ZnCdO2 (Cm, No. 8) (-0.5% [010] uniaxial strain) was studied in DFT (PBE), where its cell volume per atom equals 14.4 Å³ per atom.
Experimentally, unstrained MoP (P-6m2) has a highest zone-centre phonon of 409 cm⁻¹ (single crystal, Raman at room temperature). Within CHGNet 0.3.0 (machine-learned potential), MoP (P-6m2) (+1.12% shear strain between [1-100] and [11-20]) (remark: without LO-TO splitting) is found to have a highest optical phonon frequency at Γ of 268 cm⁻¹.
In2CN (R-3m, No. 166) was studied in r2SCAN meta-GGA, where its cell volume per atom equals 13.2 Å³ per atom.
Within HSE06@PBE, Mg2LiNaF6 (Amm2, No. 38) (at 10 GPa) is found to have a calculated electronic band gap of 10.18 eV.
In experiments on In (I4/mmm), the plasma energy is 10.9 eV (unrestricted Drude plus two-Lorentz fit). indium (In) (I4/mmm, No. 139) was studied in DFT (PBE), where its DOS within ~0.2 eV of E_F equals 0.469 states/eV per atom, its Fermi-surface average of v_F equals 14.35 10⁵ m/s, its Drude ħω_p (rms average over x, y and z) equals 10.07 eV, its bare in-plane plasma frequency ω_p,ab equals 10.16 eV, its c-axis unscreened plasma energy equals 9.876 eV and its direction-averaged resistivity scaling figure of merit (ρ_0λ) equals 7.491 10⁻¹⁶ Ω m².
2H-tungsten diselenide ((0001)-plane biaxial strain: +2%, cell clamped out of plane) was studied in GFN1-xTB (tight binding), where its lowest zone-centre optic mode frequency (negative when imaginary) equals 21.01 cm⁻¹.
Within PET-MAD-S 1.6 (machine-learned potential), AlGa5As6 (R3, No. 146) (remark: without LO-TO splitting) is found to have a highest optical phonon frequency at Γ of 349 cm⁻¹.
Within LDA+U, Ta2SnMnO8 (C2/m, No. 12) ((110)-layered antiferromagnetic order) is found to have a largest atomic spin magnetic moment of 4.468 μ_B.
Ni9PtCoMn (P4mm, No. 99) was studied in MACE-MPA-0 (machine-learned potential), where its C44 equals 127.7 GPa, its ν_H equals 0.293, its polycrystalline longitudinal sound velocity equals 5.786 km/s, its transverse elastic wave velocity in the polycrystal equals 3.131 km/s and its Debye temperature from elastic wave velocities equals 460.1 K.
Within WC, aluminum fluoride (AlF3) (Pm-3m, No. 221) (+2% (001) biaxial strain) is found to have an elastic strain energy of 9.306 meV per atom and an average of the two in-plane principal stresses (tension taken as positive) of 6.032 GPa.
Within rigid-ion Morse (force field), Zn3MgO4 (Cm, No. 8) is found to have a lowest zone-centre optic mode frequency (negative when imaginary) of 116.5 cm⁻¹.
Experimentally, unstrained AuLu (Pm-3m) has a volume of 21.35 Å³/atom (diffraction). Within SCAN, B2 AuLu (Pm-3m, No. 221) (-2% (111) biaxial strain) is found to have a cell volume per atom of 20.4 Å³ per atom.